[r2SCAN+D3(BJ)] ordered Al0.5In0.5P0.25As0.25Sb0.5 [Fmm2], +1% strain applied along the [100] axis: atomic volume = 27.7 Å³ per atom
[DFT (r2SCAN)] TiAu3 [Pm-3m]: D_calc = 15.13 g/cm3, average nearest-neighbor distance = 2.915 Å, lattice parameter along the a axis = 4.123 Å, mean bond length between the Au site and its 12 nearest neighbours = 2.915 Å
[DFT (PBEsol)] Y4Pt3Pd [P4/mmm]: compression modulus = 117 GPa
[BEEF-vdW] TiCoGe [P-62m], (0001) in-plane biaxial strain of +2.4% (remark: doubtful: the average over energy may be far from the value at the Fermi level itself, and can even change the other way): near-Fermi-level density of states (DOS, window half-width ≈ 0.2 eV) = 0.838 states/eV per atom
[hybrid DFT (HSE06)] CuGaTe2 [P-4m2]: calculated band gap = 0.69 eV; vs measured: CuGaTe2 (chalcopyrite, I-42d): band gap 1.23 eV
[DFT (PBEsol)] CaLaZn [I4mm] (remark: without LO-TO splitting): highest Γ-point phonon frequency = 151 1/cm
[DFT (r2SCAN)] PdCu2Al [F-43m]: atomic volume = 12.9 Å³ per atom
[HISS] Sn2PtTe6 [P-3m1]: calculated band gap = 0.00 eV
[AM05] Ba2Sr2Bi2O [I4/mmm]: atomic volume = 34.4 Å³ per atom
[hybrid DFT (HSE06)] PdPt7Si4 [I-42m] (remark: without LO-TO splitting): highest Γ-point phonon frequency = 435 1/cm
[PET-OMAD-S (machine-learned potential)] InGaS2 [Pmn21]: atomic volume = 21.5 Å³ per atom
[DFT (PBEsol)] LaAgZn2 [R-3m]: lowest zone-center optical phonon frequency (negative if imaginary) = 60.46 1/cm
[DFT (PBEsol)] CuSn4 [Ccce], +2% strain applied along the [010] axis: lowest zone-center optical phonon frequency (negative if imaginary) = 36.10 1/cm
[rVV10] LaFBr2 [P63/mmc], +1.5% uniaxial strain along [11-20], other dimensions held: lowest zone-center optical phonon frequency (negative if imaginary) = 19.87 1/cm
[hybrid DFT (HSE06)] CuAl2Si [P6_3/mmc]: atomic volume = 15.6 Å³ per atom
[hybrid DFT (HSE06)] Al8P3As4Sb [Pm]: calculated band gap = 1.32 eV
[hybrid DFT (HSE06)] Co4Rh [I4/m], (001) in-plane biaxial strain of +1%: atomic volume = 12.3 Å³ per atom
[HSE03] Al6N2P3As [P3m1], cell parameters taken from Ga6N2P3As: calculated minimum direct band gap = 0.190 eV
[hybrid DFT (HSE06)] ScCuAl2 [P4/mmm] (remark: without LO-TO splitting): highest Γ-point phonon frequency = 355 1/cm
[DFT (PBEsol)] Zr6MnFe2Rh3 [Cmmm] (remark: doubtful: it relaxed to a cell whose proportions differ from the given one's by over 8%): near-Fermi-level density of states (DOS, window half-width ≈ 0.4 eV) = 0.695 states/eV per atom, spin polarisation of the electronic states near the Fermi level = 23.11 %, frequency of the highest optical mode at Γ in the computed cell = 253.0 1/cm, largest atomic spin magnetic moment = 0.922 μB, energy of mixing ΔE_mix (reference states: Zr2MnRh and Zr2FeRh, both in space group P4/mmm) = 5.185 meV per atom
[MACE-MPA-0 (machine-learned potential)] CsRb2Ir3O6 [Cm] (remark: without LO-TO splitting): highest Γ-point phonon frequency = 459 1/cm
[r2SCAN+SOC] RhPt2Zn [Cmmm], -4.5% biaxial strain in the (001) plane (remark: doubtful): near-Fermi-level density of states (DOS, window half-width ≈ 0.2 eV) = 0.735 states/eV per atom
[hybrid DFT (HSE06)] Gd3ScC [Pm-3m]: formation energy = -0.01 eV/atom
[v2-sregTM] ZnSc2O4 spinel: hole effective mass mh* harmonically averaged over directions = 0.962 m_e
[DFT (PBEsol)] ordered Rb0.5K0.5NaS [P4mm]: static εr = 9.1
[DFT (r2SCAN)] PdSe [P42/mmc], at 1.5 GPa: atomic volume = 21.5 Å³ per atom; vs measured: PdSe (P42/mbc) at ambient pressure: volume 19.50 Å³/atom (153 K, diffraction)
[SevenNet-0 (machine-learned potential)] LiCa4Ga3N6 [Im-3m] (remark: without LO-TO splitting): highest Γ-point phonon frequency = 782 1/cm
[MS0] half-Heusler ZrRhBi: formation energy = -0.88 eV/atom
[DFT (PBEsol)] Ge4RuP4 [P1], (001) in-plane biaxial strain of -3%: calculated minimum direct band gap = 1.173 eV
[rMS-RPBEl] Hf2TaWC4 [I4/mmm] (remark: doubtful: it includes the strain energy of another functional's geometry): formation energy = -0.59 eV/atom
[DFT (r2SCAN)] TiZrMoSi6 [P2]: electron-phonon coupling constant λ = 0.262, electron mean free path (EMFP) at 300 K = 12.82 nm
[AM05] Sr2SF2 [P-3m1]: calculated minimum direct band gap = 3.607 eV